Computed values

InGa2ScN4 (P3m1) | DFT (LDA) | computed E_g (direct) 1.233 eV
3R-MoSSe, two-dimensional structure, 1 layer | PW91 | computed E_g (direct) 1.673 eV
(11-20)-oriented Zn2CdS2Se surface (P3m1), 7.9 Å film | vdW-DF | computed E_g (direct) 2.162 eV
wurtzite ZnS (P63mc) | DFT-PBEsol | computed E_g (direct) 2.154 eV [experimental value: band gap = 3.91 eV (2H, 2 K, gap at Gamma)]
WSSe (Imm2), sheet, 2 layers | r2SCAN+rVV10 | computed E_g (direct) 1.635 eV [experimental value: WSSe (alloy, P63/mmc): optical gap = 1.77 eV (1 layer, micro-photoluminescence peak)]
MoWSe2Te2 (Pm), two-dimensional structure, 2 layers | GLLB-SC | computed E_g (direct) 1.690 eV
(11-20)-oriented CuPt-ordered In0.5Ga0.5As surface, 4.2 Å film | HSEsol | computed E_g (direct) 2.341 eV [experimental value: bulk In0.5Ga0.5As (alloy, F-43m): band gap = 0.75 eV]
A-type Lu2O3 | HSE06@PBE | computed E_g (direct) 5.814 eV [experimental value: Lu2O3 (Ia-3): band gap = 5.5 eV (optical edge)]
(11-20)-oriented InScYN3 surface (P3m1), 10.1 Å film | DFT (r2SCAN) | computed E_g (direct) 1.298 eV
Ta2O5 (Cmmm), (010) surface, 13.0 Å film | GLLB-SC | computed E_g (direct) 3.832 eV [experimental value: bulk Ta2O5 (Amm2): band gap = 4.0 eV (powder, diffuse reflectance)]
SnGeS4 (P2/m), sheet, 2 layers | PBE0@PBE | computed E_g (direct) 2.573 eV
(11-20)-oriented HgZnSSe surface (R3m), 6.1 Å film | PBE0@PBE | computed E_g (direct) 2.942 eV
(010)-oriented TaLuO4 surface (Pc), 15.1 Å film | hybrid DFT (HSE06) | computed E_g (direct) 5.450 eV
(110)-oriented Zn3SO2 surface (Cmc21), 5.2 Å film | PBE0@PBE | computed E_g (direct) 4.257 eV
BiIr2NbS8 (Pmn21) | hybrid DFT (HSE06) | computed E_g (direct) 0.895 eV
BP (P63/mmc), sheet, 2 layers | rev-vdW-DF2 | computed E_g (direct) 0.449 eV [experimental value: BP (F-43m): smallest direct gap = 4.25 eV (film, photo- and electroreflectance)]